{"compound": "AuBiO₃(010) surface", "space_group": "Ama2", "system": "19.8 Å slab", "method": "SevenNet-l3i5 (machine-learned potential)", "surface energy [J/m2]": 0.5}
{"compound": "SnSb", "space_group": "P6₃/mmc", "method": "r2SCAN", "density of states within about 0.4 eV of the Fermi level [states/eV per atom]": 0.413}
{"compound": "Cu3Al", "space_group": "Pmmm", "system": "neutral Al vacancy, 32-atom cell", "method": "r2SCAN", "density of states within about 0.4 eV of the Fermi level [states/eV per atom]": 0.284}
{"compound": "TiTaNb2N4", "space_group": "P3m1", "system": "neutral Ti vacancy, under +1.5% of biaxial strain in the (0001) plane, 32-atom cell, from the pure elements", "method": "PBE", "remark": "doubtful: it includes the strain energy of another functional's geometry", "formation energy [eV]": 2.8}
{"compound": "BiSbTe₃", "space_group": "R3m", "method": "PBEsol+D3(BJ)", "remark": "doubtful: it includes the strain energy of another functional's geometry", "formation energy [eV/atom]": -0.2}
{"compound": "ordered In₀.₇₅Ga₀.₂₅N", "space_group": "P3m1", "method": "BLYP", "theoretical band gap [eV]": 0.0}
{"compound": "ordered Ge₀.₃₇₅Si₀.₆₂₅", "space_group": "Cm", "system": "neutral point defect Vac_{Ge} (next to 1 Ge and 3 Si), 32-atom supercell, Ge-rich conditions", "method": "PBE", "remark": "doubtful: it includes the strain energy of another functional's geometry", "formation energy [eV]": 2.4}
{"compound": "CrSi₂(0001) surface", "space_group": "P6₄22", "system": "10.5 Å slab", "method": "rSCAN", "remark": "doubtful: it includes the strain energy of another functional's geometry", "surface energy [J/m2]": 1.9}
{"compound": "ordered Zn₀.₅Cd₀.₅Mn₂S₄", "space_group": "F4̄3m", "method": "PBE", "density [g/cm³]": 4.413, "mean distance to the nearest neighbour [Å]": 2.352, "lattice constant a [Å]": 9.947, "mean distance from Zn to its 4 nearest neighbours [Å]": 2.367, "mean distance from Cd to its 4 nearest neighbours [Å]": 2.464}
{"compound": "Ag₂CO₃(001) surface", "space_group": "P2₁/m", "system": "9.8 Å slab", "method": "r2SCAN", "surface energy [J/m2]": 0.5}
{"compound": "VTa₂C₃", "system": "(001)-oriented film, ≈14-Å-thick layer, film plane {110} in the underlying cubic frame, outermost Ta exchanged for Nb", "method": "optB88-vdW", "work function [eV]": 4.1}
{"compound": "boron subarsenide (B₆As)", "system": "point defect Si_{B} (next to 6 B), substituted fraction x = 1/24", "method": "SCAN", "theoretical widest gap near the Fermi level [eV]": 2.221, "theoretical gap between filled and empty levels [eV]": 0.000, "measured": "undoped B6As (R-3m): band gap = 3.47 eV"}
{"compound": "TiSe", "space_group": "Pnma", "method": "PBE", "lattice constant a [Å]": 6.476, "lattice constant b [Å]": 3.471, "lattice constant c [Å]": 6.267, "density [g/cm³]": 5.979, "mean distance to the nearest neighbour [Å]": 2.541, "shortest distance between two atoms [Å]": 2.541, "measured": "a = 6.462, b = 3.494, c = 6.222 Å (diffraction, on the paper's own axes)"}
{"compound": "Si₂Ge₂H", "system": "atomically thin sheet, outermost H replaced by F", "method": "PBEsol", "electron affinity [eV]": 6.4}
{"compound": "ordered W₀.₅Mo₀.₅Se₂", "space_group": "P6̄m2", "method": "PBE+D3(BJ)", "bulk modulus [GPa]": 57}
{"compound": "AlGaNAs(112̄0) surface", "space_group": "R3m", "system": "5.4 Å slab", "method": "PBE+D3", "remark": "doubtful: it includes the strain energy of another functional's geometry", "surface energy [J/m2]": 0.7}
{"compound": "ordered Sn₀.₅Si₀.₅O₂", "space_group": "Cmmm", "method": "rigid-ion Morse (force field)", "volume [Å³/atom]": 10}
{"compound": "BiSrS₂F", "space_group": "P4/nmm", "system": "atomically thin sheet, 1L", "method": "LDA", "electron affinity [eV]": 4.7}
{"compound": "antiferrodistortive TiSrO₃(100) surface", "system": "5.6 Å slab", "method": "PBE", "mean distance to the nearest neighbour [Å]": 1.974, "distance between the film's outermost nuclei [Å]": 4.701, "shortest distance between two atoms [Å]": 1.779}
{"compound": "Li2GeTeO6", "space_group": "R3", "system": "neutral Te vacancy, 40-atom cell, from the pure elements", "method": "PBE", "remark": "doubtful", "formation energy [eV]": 11.3}
{"compound": "Ga₄AsN₃", "space_group": "P4̄3m", "method": "PBEsol", "shear modulus (Hill average) [GPa]": 72.55, "Young's modulus (Hill average) [GPa]": 184.9, "energy of mixing from GaAs and GaN in the F-43m structure [meV/atom]": 290.8, "Poisson's ratio (Hill average)": 0.274, "Vickers hardness (empirical estimate) [GPa]": 10.96, "longitudinal speed of sound in a polycrystal [km/s]": 6.264}
{"compound": "ordered Sc₀.₇₅In₀.₂₅N(110) surface", "space_group": "P4/mmm", "system": "9.0 Å slab", "method": "PBEsol", "theoretical band gap [eV]": 1.0}
{"compound": "Al₃Cu₂Ag(110) surface", "space_group": "P2/m", "system": "4.8 Å slab", "method": "r2SCAN", "remark": "doubtful", "work function [eV]": 4.5}
{"compound": "InGaSeTe", "system": "neutral Se-on-Te antisite in a sheet, 36-atom cell", "method": "PBE", "remark": "doubtful", "ionization potential [eV]": 5.2}